DFT results

We ran LDA on 2H-ZnSe(112̄0) surface (7.9 Å thin film) and found that its VBM depth below vacuum is 6.0 eV. Experiment gives ZnSe (F-43m) an ionisation energy of 6.82 eV (vacuum-cleaved surface).
When trigonal LuLaO₃(112̄0) surface (P3m1, no. 156) (7.5 Å thin film) is calculated with PBE0@PBE, the VBM depth below vacuum is 5.9 eV.
We ran vdW-DF2 on a sheet of PbSnO2 (I-4m2) (2 layers) and found that its VBM depth below vacuum is 4.3 eV.
When rhombohedral AlLiS₂(112̄0) surface (R3m, no. 160) (11.3 Å thin film) is calculated with PBE+D3, the VBM depth below vacuum is 5.9 eV.
We ran HSEsol on a two-dimensional structure of monoclinic NiPO₃ (C2/m, no. 12) (2 ML) (remark: not the ground state; doubtful: the step to a band edge, which was taken from another method's bands, may not hold here) and found that its VBM depth below vacuum is 8.4 eV.
We ran revPBE+D3(BJ) on a two-dimensional structure of ordered GaTe₀.₅Se₀.₅ (remark: doubtful) and found that its VBM depth below vacuum is 5.3 eV.
When a two-dimensional structure of monoclinic ordered Hf₀.₅Zr₀.₅S₂ (P2/m, no. 10) (number of layers: 1) is calculated with r2SCAN, the VBM depth below vacuum is 6.7 eV.
We ran PBEsol+D3(BJ) on zincblende GaN(1 1 0) surface (F4̄3m, no. 216) (7.9 Å thin film) and found that its VBM depth below vacuum is 5.6 eV. Measurements on GaN (P63mc) find an ionisation energy of 7.5 eV (p-type; sum of electron affinity and band gap).
When a two-dimensional structure of Janus SnSSe (P3m1, no. 156) (3 ML) is calculated with PBEsol+D3 (remark: doubtful), the VBM depth below vacuum is 6.6 eV.
When the (100) surface of Hg2ZnTeS2 (Imm2) (4.3 Å film) is calculated with r2SCAN, the VBM depth below vacuum is 5.7 eV.
We ran PBEsol on monoclinic InAl₃AsBi₃(0 1 0) surface (Cm, no. 8) (11.1 Å thin film) and found that its VBM depth below vacuum is 4.5 eV.
We ran r2SCAN on tetragonal SnO₂(1 1 0) surface (I4̄2d, no. 122) (8.3 Å thin film) and found that its VBM depth below vacuum is 8.4 eV. Measurements on SnO2 (rutile, P42/mnm) find an ionisation energy of 8.5 eV.
When orthorhombic In₂O₃(1 0 0) surface (Pbcn, no. 60) (16.0 Å thin film) is calculated with PBEsol, the VBM depth below vacuum is 5.9 eV. Experimentally, In2O3 (Ia-3) has an ionisation energy of 8.15 eV.
We ran PBE0@PBE on polar orthorhombic ZrO₂(1 0 0) surface (7.9 Å thin film) (remark: doubtful: a label or description may not fit the structure that was computed) and found that its VBM depth below vacuum is 8.9 eV.
We ran MS2 on trigonal FeMg₂SrH₈(101̄0) surface (P3̄m1, no. 164) (3.9 Å thin film) (remark: doubtful) and found that its VBM depth below vacuum is 4.2 eV.
When tetragonal ordered Mg₀.₅Cd₀.₅Te(1 1 0) surface (I4̄2d, no. 122) (11.4 Å thin film) is calculated with PBE+D3(BJ), the VBM depth below vacuum is 5.5 eV.